First-principles data

formula  symmetry  case  theory  remark  result  experiment
trigonal Se  P3121  -  r²SCAN  -  polycrystalline shear modulus in the Voigt-Reuss-Hill approximation 8.16 GPa; polycrystalline Young's modulus (Hill) 20.77 GPa; elastic stiffness coefficient c$_{11}$ 14.74 GPa; elastic stiffness coefficient c$_{12}$ 5.94 GPa; elastic stiffness coefficient c$_{13}$ 15.08 GPa  shear modulus = 6.46 GPa (gray), Young's modulus = 23.4 GPa (trigonal, isotropic value calculated from elastic data), C11 = 19.8 GPa (single crystal), C12 = 7.1 GPa (hexagonal, single crystal, 300 K), C13 = 26.2 GPa (hexagonal, single crystal, 300 K)
TiHf$_{2}$C$_{2}$O  I4/mmm  -  SevenNet-0 (machine-learned potential)  -  polycrystalline shear modulus in the Voigt-Reuss-Hill approximation 123.3 GPa; polycrystalline Young's modulus (Hill) 314.4 GPa; elastic stiffness coefficient c$_{11}$ 378.2 GPa; elastic stiffness coefficient c$_{12}$ 196.9 GPa; elastic stiffness coefficient c$_{13}$ 109.3 GPa; elastic stiffness coefficient c$_{33}$ 504.8 GPa  -
In$_{3}$ScN$_{4}$  Pm-3m  -  PET-OMAD-S (machine-learned potential)  -  polycrystalline shear modulus in the Voigt-Reuss-Hill approximation 107.9 GPa; polycrystalline Young's modulus (Hill) 270.5 GPa; elastic stiffness coefficient c$_{11}$ 299.6 GPa; elastic stiffness coefficient c$_{12}$ 124.7 GPa; elastic stiffness coefficient c$_{44}$ 124.1 GPa; ν (Hill average) 0.254  -
Al$_{3}$Ga$_{5}$Se$_{6}$S$_{2}$  P3m1  -  SevenNet-0+D3(BJ) (machine-learned potential)  -  polycrystalline shear modulus in the Voigt-Reuss-Hill approximation 14.12 GPa; polycrystalline Young's modulus (Hill) 36.27 GPa; elastic stiffness coefficient c$_{11}$ 71.77 GPa; elastic stiffness coefficient c$_{12}$ 26.07 GPa; elastic stiffness coefficient c$_{13}$ 7.21 GPa; elastic stiffness coefficient c$_{33}$ 42.89 GPa  -
hexagonal TiB$_{2}$  -  -  PET-OMAD-S (machine-learned potential)  -  polycrystalline shear modulus in the Voigt-Reuss-Hill approximation 248.4 GPa; polycrystalline Young's modulus (Hill) 555.1 GPa; elastic stiffness coefficient c$_{11}$ 635.3 GPa; elastic stiffness coefficient c$_{12}$ 61.73 GPa; elastic stiffness coefficient c$_{13}$ 90.31 GPa; elastic stiffness coefficient c$_{33}$ 443.8 GPa  shear modulus = 241 GPa (ceramic, ultrasonic velocity), Young's modulus = 560 GPa (hexagonal), C11 = 690 GPa (single crystal), C12 = 56.5 GPa (single crystal, 300 K, rectangular parallelepiped resonance), C13 = 99 GPa (hexagonal), C33 = 440 GPa (hexagonal, single crystal, 298 K)
GaAs  -  -  RPBE  -  polycrystalline shear modulus in the Voigt-Reuss-Hill approximation 40.34 GPa; polycrystalline Young's modulus (Hill) 98.91 GPa; elastic stiffness coefficient c$_{44}$ 50.77 GPa; isotropic aggregate V$_{S}$ 2.901 km/s; θ$_{D}$ from elastic constants 326.8 K  shear modulus = 46.6 GPa, Young's modulus = 119 GPa (single crystal), C44 = 59.2 GPa (cubic, single crystal), transverse speed of sound = 3.35 km/s (300 K), Debye temperature = 344 K (zincblende, 300 K)
NbTaCs$_{2}$O$_{6}$  P4/mmm  -  MACE-MPA-0 (machine-learned potential)  -  polycrystalline shear modulus in the Voigt-Reuss-Hill approximation 106.1 GPa; polycrystalline Young's modulus (Hill) 262.5 GPa; elastic stiffness coefficient c$_{11}$ 309.5 GPa; elastic stiffness coefficient c$_{12}$ 94.59 GPa; elastic stiffness coefficient c$_{13}$ 94.59 GPa; elastic stiffness coefficient c$_{33}$ 309.9 GPa  -
InAgS$_{2}$  I-42d  cell parameters taken from AgInSe$_{2}$  r2SCAN+D3(BJ)  -  polycrystalline shear modulus in the Voigt-Reuss-Hill approximation 17.69 GPa; polycrystalline Young's modulus (Hill) 44.33 GPa; elastic stiffness coefficient c$_{11}$ 43.93 GPa; elastic stiffness coefficient c$_{12}$ 21.18 GPa; elastic stiffness coefficient c$_{13}$ 23.14 GPa  -
In$_{2}$Sc$_{3}$YN$_{6}$  Cm  -  MACE-MPA-0 (machine-learned potential)  -  polycrystalline shear modulus in the Voigt-Reuss-Hill approximation 109.3 GPa; polycrystalline Young's modulus (Hill) 268.9 GPa; ν (Hill average) 0.230; polycrystalline longitudinal sound velocity 7.231 km/s; isotropic aggregate V$_{S}$ 4.282 km/s; θ$_{D}$ from elastic constants 608.9 K  -
NiCo5Pd2  P3m1  -  MACE-MPA-0 (machine-learned potential)  -  polycrystalline shear modulus in the Voigt-Reuss-Hill approximation 72.64 GPa; polycrystalline Young's modulus (Hill) 193.1 GPa; elastic stiffness coefficient c$_{11}$ 311.4 GPa; elastic stiffness coefficient c$_{12}$ 152.8 GPa; elastic stiffness coefficient c$_{13}$ 112.2 GPa; elastic stiffness coefficient c$_{33}$ 316.0 GPa  -
Ba2ZrRuO6  P4/mmm  -  SevenNet-l3i5 (machine-learned potential)  -  polycrystalline shear modulus in the Voigt-Reuss-Hill approximation 83.56 GPa; polycrystalline Young's modulus (Hill) 212.1 GPa; ν (Hill average) 0.269; polycrystalline longitudinal sound velocity 6.377 km/s; isotropic aggregate V$_{S}$ 3.584 km/s; θ$_{D}$ from elastic constants 488.4 K  -
InScN$_{2}$  Imma  -  MACE-MPA-0+D3(BJ) (machine-learned potential)  -  polycrystalline shear modulus in the Voigt-Reuss-Hill approximation 119.5 GPa; polycrystalline Young's modulus (Hill) 297.0 GPa; Γ-point frequency of the computational cell's topmost phonon branch 554.8 cm^-1; configurational energy (R-3m ordering taken as zero) -1.851 meV atom⁻¹; ν (Hill average) 0.243; polycrystalline longitudinal sound velocity 7.327 km/s  -
Sn$_{3}$C$_{2}$Ge  Pm  -  PET-OMat-S (machine-learned potential)  -  polycrystalline shear modulus in the Voigt-Reuss-Hill approximation 46.24 GPa; polycrystalline Young's modulus (Hill) 115.6 GPa  -
ZrTiSi2  Cmmm  -  PET-MAD-S 1.6 (machine-learned potential)  -  polycrystalline shear modulus in the Voigt-Reuss-Hill approximation 40.62 GPa; polycrystalline Young's modulus (Hill) 108.9 GPa; ν (Hill average) 0.340; polycrystalline longitudinal sound velocity 5.803 km/s; isotropic aggregate V$_{S}$ 2.857 km/s; θ$_{D}$ from elastic constants 376.8 K  -
Mg$_{5}$Cd$_{3}$  Pmm2  -  PET-MAD-S 1.6 (machine-learned potential)  -  polycrystalline shear modulus in the Voigt-Reuss-Hill approximation 22.78 GPa; polycrystalline Young's modulus (Hill) 58.66 GPa  -
Au$_{3}$Ni$_{5}$  I4/mmm  -  SevenNet-0 (machine-learned potential)  -  polycrystalline shear modulus in the Voigt-Reuss-Hill approximation 32.24 GPa; polycrystalline Young's modulus (Hill) 91.50 GPa; elastic stiffness coefficient c$_{11}$ 242.8 GPa; elastic stiffness coefficient c$_{12}$ 151.9 GPa; elastic stiffness coefficient c$_{13}$ 181.8 GPa; elastic stiffness coefficient c$_{33}$ 188.0 GPa  -
NbTa$_{5}$N$_{3}$  Cm  -  MACE-MPA-0 (machine-learned potential)  -  polycrystalline shear modulus in the Voigt-Reuss-Hill approximation 104.2 GPa; polycrystalline Young's modulus (Hill) 279.9 GPa; ν (Hill average) 0.344; polycrystalline longitudinal sound velocity 5.570 km/s; isotropic aggregate V$_{S}$ 2.718 km/s; θ$_{D}$ from elastic constants 380.8 K  -
bcc Co  -  -  EAM (force field)  doubtful: the cell is unstable against strain in DFT  polycrystalline shear modulus in the Voigt-Reuss-Hill approximation 55.39 GPa; polycrystalline Young's modulus (Hill) 152.3 GPa; elastic stiffness coefficient c$_{11}$ 217.4 GPa; elastic stiffness coefficient c$_{12}$ 195.8 GPa; elastic stiffness coefficient c$_{44}$ 137.1 GPa; ν (Hill average) 0.375  Co (P63/mmc): shear modulus = 76.5 GPa, Young's modulus = 205.94 GPa (298 K); Co (fcc + hcp): Poisson's ratio = 0.32 (polycrystal, cast, mixed 33% fcc and 67% hcp)
InSbSe$_{2}$Te  R3m  -  PBE+D3(BJ)  -  polycrystalline shear modulus in the Voigt-Reuss-Hill approximation 13.96 GPa; polycrystalline Young's modulus (Hill) 37.16 GPa; elastic stiffness coefficient c$_{11}$ 74.49 GPa; elastic stiffness coefficient c$_{12}$ 34.35 GPa; elastic stiffness coefficient c$_{13}$ 23.58 GPa; elastic stiffness coefficient c$_{33}$ 39.56 GPa  -
SnHgNi$_{2}$  P6mm  -  PET-OMat-S (machine-learned potential)  -  polycrystalline shear modulus in the Voigt-Reuss-Hill approximation 38.72 GPa; polycrystalline Young's modulus (Hill) 103.3 GPa; configurational energy (P-6m2 ordering taken as zero) 5.847 meV atom⁻¹  -
In2GaAs3  P3m1  -  MACE-MPA-0 (machine-learned potential)  -  polycrystalline shear modulus in the Voigt-Reuss-Hill approximation 22.09 GPa; polycrystalline Young's modulus (Hill) 58.14 GPa; elastic stiffness coefficient c$_{11}$ 87.86 GPa; elastic stiffness coefficient c$_{12}$ 37.03 GPa; elastic stiffness coefficient c$_{13}$ 31.23 GPa; elastic stiffness coefficient c$_{33}$ 100.1 GPa  -
Ag2Cu3NiSn2  Pm  -  PET-OMat-S (machine-learned potential)  -  polycrystalline shear modulus in the Voigt-Reuss-Hill approximation 27.25 GPa; polycrystalline Young's modulus (Hill) 74.84 GPa  -
NiAl$_{5}$Ta$_{2}$Ti$_{2}$  P4mm  -  PET-OMat-S (machine-learned potential)  -  polycrystalline shear modulus in the Voigt-Reuss-Hill approximation 71.49 GPa; polycrystalline Young's modulus (Hill) 182.0 GPa; elastic stiffness coefficient c$_{11}$ 248.9 GPa; elastic stiffness coefficient c$_{12}$ 52.53 GPa; elastic stiffness coefficient c$_{13}$ 107.4 GPa; elastic stiffness coefficient c$_{33}$ 171.3 GPa  -
OsZnSr$_{2}$O$_{6}$  P4/mmm  -  PET-OMat-S (machine-learned potential)  -  polycrystalline shear modulus in the Voigt-Reuss-Hill approximation 50.96 GPa; polycrystalline Young's modulus (Hill) 133.3 GPa; elastic stiffness coefficient c$_{11}$ 159.1 GPa; elastic stiffness coefficient c$_{12}$ 70.33 GPa; elastic stiffness coefficient c$_{13}$ 91.36 GPa; elastic stiffness coefficient c$_{33}$ 252.8 GPa  -